Simulation summary

MgYAlPb2 in P3m1 was studied in vdW-DF3-opt1, where its DOS within ~0.2 eV of E_F equals 0.205 states/eV per atom.

CuCdAlS3 in Cm ((001) plane strained biaxially by -2%) was studied in DFT (PBEsol), where its average volume per atom equals 19.7 Å^3/atom.

InAl2N3 in P-3m1 (under uniaxial strain of +0.8% in the [11-20] direction) was studied in DFT (PBEsol), where its calculated minimum vertical band gap equals 2.883 eV.

MgFePt2 in P4/mmm was studied in r2SCAN meta-GGA, where its DOS within ~0.2 eV of E_F equals 0.462 states/eV per atom, its average Fermi velocity equals 5.436 10⁵ m/s, its degree of spin polarisation around E_F equals -55.57 % and its largest local spin magnetic moment μ_spin equals 3.399 μB.

C49 zirconium disilicide (under uniaxial strain of -1.5% in the [100] direction) was studied in r2SCAN meta-GGA (remark: without LO-TO splitting), where its highest optical phonon frequency at Γ equals 460 cm-1.

Ti2VBi in P4/mmm was studied in HSE06 hybrid DFT, where its average volume per atom equals 17.5 Å^3/atom.

CaMg2Bi2 in P-3m1 ((0001) plane strained biaxially by +1.5%, remaining dimensions unchanged) was studied in PBEsol+D3, where its calculated E_g equals 0.36 eV.

PdNi2AgSn2 in Cmmm ((100) plane strained biaxially by +2.4%) was studied in r2SCAN+SOC, where its average volume per atom equals 18.2 Å^3/atom.

Within HSE12s, Ga3Al2N2Sb3 in R3m is found to have an average volume per atom of 21.2 Å^3/atom.

Within r2SCAN meta-GGA, ordered W0.5Mo0.5Si in Imm2 is found to have a formation enthalpy of -0.15 eV atom⁻¹.

potassium hexafluorobromate(V) (KBrF6) in R-3 was studied in r2SCAN+D4, where its calculated minimum vertical band gap equals 4.217 eV.

When VFeSb (F-43m) is measured, the thermal conductivity is 13 W/(m K) (half-Heusler, 298 K). cubic VFeSb was studied in DFT (PBEsol), where its lattice thermal conductivity at 300 K, averaged over x, y and z equals 25.32 W/m·K and its directionally averaged lattice thermal conductivity at 300 K without isotope scattering equals 25.57 W/m·K.

Within r2SCAN meta-GGA, SnSi4Ge2C in Cm is found to have an average volume per atom of 19.2 Å^3/atom.

Within r2SCAN meta-GGA, AgAl5 in Pmmm is found to have an electron-phonon resistivity at 300 K of 5.3 uOhm cm.

Within LAK, LuIr2Al3 in P6/mmm is found to have a formation enthalpy of -0.93 eV atom⁻¹.

Within SCAN+rVV10, V5WN6 in P-62m is found to have a DOS within ~0.4 eV of E_F of 0.228 states/eV per atom.

La2MgO2 in I4/mmm was studied in DFT (PBEsol), where its lowest zone-center optical phonon frequency (negative if imaginary) equals 126.7 cm-1, its ρ_ph(300 K) along c equals 163.7 uOhm cm and its electron-phonon coupling constant λ equals 1.680.

Within r2SCAN meta-GGA, YAgSe2 in C2/m ((010) plane strained biaxially by -1%) is found to have a lowest zone-center optical phonon frequency (negative if imaginary) of 48.66 cm-1, a mean clamped-ion dielectric constant of 7.047 and a long-wavelength refractive index n_∞ averaged over polarisation directions of 2.655.

Within PBEsol+DMFT, Ir2RhCo2 in Cmcm is found to have a largest local d moment surviving at long times in the paramagnet of 0.561 μB, a max. d-shell μ_inst of 1.580 μB and a quasiparticle mass enhancement 1/Z of 1.577.

Hf4SiC2S in P-6m2 was studied in DFT (PBEsol), where its formation enthalpy equals -1.14 eV atom⁻¹.

zinc metatitanate (ZnTiO3) in P-1 ((001) plane strained biaxially by -1%) was studied in HSE06+BSE, where its E_B of the lowest-lying direct exciton equals 1.190 eV, its optical gap (lowest bright exciton) equals 4.153 eV and its n_BSE(589 nm) equals 2.059.

BaPt3Cu2 in P6/mmm was studied in rev-vdW-DF2, where its DOS within ~0.2 eV of E_F equals 0.502 states/eV per atom.

Measurements on CuScO2 (R-3m) find an optical gap of 3.88 eV (3-layer polytype, powder, UV-vis absorption spectra). Within AM05+U, delafossite copper scandium oxide in R-3m is found to have a calculated E_g of 0.00 eV.

Within SevenNet-0 (machine-learned potential), InAl2NAs2 in Cm (remark: doubtful: it relaxed to a cell whose proportions differ from the given one's by over 8%) is found to have a modulus of rigidity (Hill average) of 20.98 GPa, a VRH-averaged elastic modulus E of 57.22 GPa, a Poisson's ratio ν_H in the Hill approximation of 0.364, a calculated Vickers hardness (empirical relation) of 3.168 GPa, a polycrystalline longitudinal sound velocity of 4.557 km/s and a transverse elastic wave velocity in the polycrystal of 2.109 km/s.

Experiment gives CdS (F-43m) a highest zone-centre phonon of 246 cm⁻¹ (film, 4.1 nm, 100 K, in situ resonant Raman). rock salt cadmium(II) sulfide was studied in DFT (PBEsol) (remark: without LO-TO splitting), where its highest optical phonon frequency at Γ equals 143 cm-1.

Hf3NbPd8 in Immm was studied in DFT (PBEsol), where its D_calc equals 12.59 g/cm3, its ⟨d_NN⟩ equals 2.745 Å, its length of lattice vector a equals 4.773 Å, its lattice constant b equals 8.557 Å, its c lattice constant equals 9.554 Å and its avg. NN distance at the Hf site (12 neighbors) equals 2.891 Å.

Within TM, ZnO in F-43m (+3% uniaxial strain along [001]) is found to have a total energy per atom referenced to zero strain of 1.595 meV/atom and a uniaxial stress σ (positive in tension) of 1.660 GPa.

HgPbSe2 in P-4m2 ((110) plane strained biaxially by +2%) was studied in LDA (VWN) (remark: doubtful: the gap is so narrow that the bands may be crossed or inverted), where its calculated E_g equals 0.02 eV.

Within DFT-LDA, MnCo in Cmmm (remark: not the ground state) is found to have a DOS within ~0.2 eV of E_F of 1.714 states/eV per atom and a largest local spin magnetic moment μ_spin of 0.001 μB.

Within r2SCAN meta-GGA, MoCuZn2 in P4/mmm (remark: doubtful: the k-mesh, or the interpolation on it, may be too coarse) is found to have a 300 K lattice-scattering resistivity in the basal plane of 7.902 uOhm cm, a ρ_ph(300 K) along c of 10.87 uOhm cm, an electron-phonon coupling constant λ of 0.331 and an electron mean free path at 300 K of 13.32 nm.

Within DFT-LDA, La2PtTe in R-3m is found to have an average volume per atom of 29.2 Å^3/atom.

Within r2SCAN meta-GGA, Mg2Ge2P3Bi in C2 (remark: doubtful) is found to have a mean clamped-ion dielectric constant of 10.77 and a long-wavelength refractive index n_∞ averaged over polarisation directions of 3.281.